{"formula": "Sr2AsI", "sg": "R-3m", "case": "(11-20) surface, 4.6 Å film", "xc": "DFT (r2SCAN)", "E_vac − E_VBM [eV]": 3.64}
{"formula": "Cu₂InAlTe₄(100) surface", "sg": "I4̄", "case": "15.2 Å film", "xc": "r2SCAN+D4", "E_vac − E_VBM [eV]": 4.81}
{"formula": "Tl₂Te₃(010) surface", "sg": "C2/c", "case": "12.9 Å film", "xc": "DFT (r2SCAN)", "E_vac − E_VBM [eV]": 4.78}
{"formula": "δ-GaSe", "case": "freestanding sheet, 1 layer", "xc": "DFT (LDA)", "E_vac − E_VBM [eV]": 5.77, "expt.": "GaSe (phase not stated): ionisation energy = 5.4 eV"}
{"formula": "double perovskite CaHe₂ZrF₆(110) surface", "case": "12.1 Å film", "xc": "DFT-PBEsol", "E_vac − E_VBM [eV]": 8.76}
{"formula": "Bi₂In₃SbTe₉", "sg": "Cm", "case": "freestanding sheet, 2 layers", "xc": "HISS+SOC", "remark": "doubtful", "E_vac − E_VBM [eV]": 5.42}
{"formula": "Ca₂SnTe₃(100) surface", "sg": "Immm", "case": "8.9 Å film", "xc": "hybrid DFT (HSE06)", "E_vac − E_VBM [eV]": 4.13}
{"formula": "Na₂ThF₆(112̄0) surface", "sg": "P3̄1m", "case": "8.4 Å film", "xc": "hybrid DFT (HSE06)", "E_vac − E_VBM [eV]": 8.57}
{"formula": "KLuO₂(112̄0) surface", "sg": "P6₃/mmc", "case": "6.7 Å film", "xc": "DFT (r2SCAN)", "E_vac − E_VBM [eV]": 3.30}
{"formula": "Ca₃Ga₂Ge₄(010) surface", "sg": "C2/m", "case": "4.1 Å film", "xc": "DFT (r2SCAN)", "E_vac − E_VBM [eV]": 3.78}
{"formula": "Al2O3", "sg": "P21/c", "case": "(001) surface, 7.5 Å film", "xc": "DFT (r2SCAN)", "E_vac − E_VBM [eV]": 7.06}
{"formula": "SrInAlTe₄", "case": "(100) surface slab, about 12 Å thick (on the ordered crystal's own axes), with Se for the outermost Te", "xc": "hybrid DFT (HSE06)", "E_vac − E_VBM [eV]": 5.95}
{"formula": "La2LuScO6", "sg": "P3m1", "case": "(11-20) surface, 7.4 Å film", "xc": "DFT-PBEsol", "E_vac − E_VBM [eV]": 4.22}
{"formula": "Ga3Al2N2P3", "sg": "Cm", "case": "(010) surface, 5.3 Å film", "xc": "DFT-PBEsol", "E_vac − E_VBM [eV]": 5.40}
{"formula": "InGeTe3", "sg": "P-31m", "case": "sheet, 2 layers", "xc": "DFT (r2SCAN)", "E_vac − E_VBM [eV]": 5.47}
{"formula": "MgC₂", "case": "(110) surface slab, about 14 Å thick", "xc": "DFT (r2SCAN)", "E_vac − E_VBM [eV]": 6.61}
{"formula": "Ba2InO3Cl", "sg": "P4/nmm", "case": "(100) surface, 8.4 Å film", "xc": "HISS", "E_vac − E_VBM [eV]": 5.83}
{"formula": "CaAuBiSe₃(001) surface", "sg": "P2₁/m", "case": "9.5 Å film", "xc": "DFT (r2SCAN)", "E_vac − E_VBM [eV]": 5.38}
{"formula": "FrCdP(100) surface", "sg": "P4/nmm", "case": "20.2 Å film", "xc": "HSEsol+SOC", "E_vac − E_VBM [eV]": 3.21}
{"formula": "LiYPo₂(112̄0) surface", "sg": "R3̄m", "case": "13.1 Å film", "xc": "r2SCAN+SOC", "E_vac − E_VBM [eV]": 4.33}
{"formula": "Rb2SbF5", "sg": "Cmcm", "case": "(001) surface, 6.8 Å film", "xc": "r2SCAN+D4", "E_vac − E_VBM [eV]": 6.10}
{"formula": "BaMgAsF", "case": "(100) surface slab, about 11 Å thick (on the ordered crystal's own axes), with Bi for the outermost As", "xc": "hybrid DFT (HSE06)", "E_vac − E_VBM [eV]": 3.42}
{"formula": "W₂S₃Se", "sg": "P2₁/m", "case": "freestanding sheet, 1 layer", "xc": "HSE06@PBE", "remark": "doubtful", "E_vac − E_VBM [eV]": 5.92}
{"formula": "Mo₂S₃Se", "sg": "Pmc2₁", "case": "freestanding sheet, 3 layers", "xc": "r2SCAN+D3(BJ)-ATM", "remark": "doubtful", "E_vac − E_VBM [eV]": 5.92}
{"formula": "SrTiO3", "sg": "R-3", "case": "(11-20) surface, 5.4 Å film", "xc": "r2SCAN+D3(BJ)-ATM+SOC", "E_vac − E_VBM [eV]": 5.94, "expt.": "SrTiO3 (cubic perovskite, Pm-3m): ionisation energy = 7.5 eV ((001) face, photoelectron spectroscopy)"}
{"formula": "InGa₂AlO₆(112̄0) surface", "sg": "R3̄", "case": "10.3 Å film", "xc": "DFT (LDA)", "E_vac − E_VBM [eV]": 7.68}
{"formula": "Ba₂CaS₃(001) surface", "sg": "Immm", "case": "13.0 Å film", "xc": "DFT (LDA)", "E_vac − E_VBM [eV]": 3.26}
{"formula": "CuAsF₅", "sg": "C2/c", "case": "freestanding sheet, 1 layer", "xc": "HSE06+D3", "remark": "not the ground state", "E_vac − E_VBM [eV]": 9.49}
{"formula": "Pb5STe4", "sg": "C2/m", "case": "(100) surface, 12.9 Å film", "xc": "DFT (r2SCAN)", "E_vac − E_VBM [eV]": 5.14}
{"formula": "Fr₂KYBr₆(110) surface", "sg": "Fm3̄m", "case": "16.5 Å film", "xc": "SG4", "E_vac − E_VBM [eV]": 6.07}
{"formula": "KCeSe4", "sg": "P4/nbm", "case": "(100) surface, 6.3 Å film", "xc": "DFT (r2SCAN)", "E_vac − E_VBM [eV]": 4.36}
{"formula": "InGaZnO₄(112̄0) surface", "sg": "R3m", "case": "6.6 Å film", "xc": "HSE06+D3(BJ)", "E_vac − E_VBM [eV]": 7.34}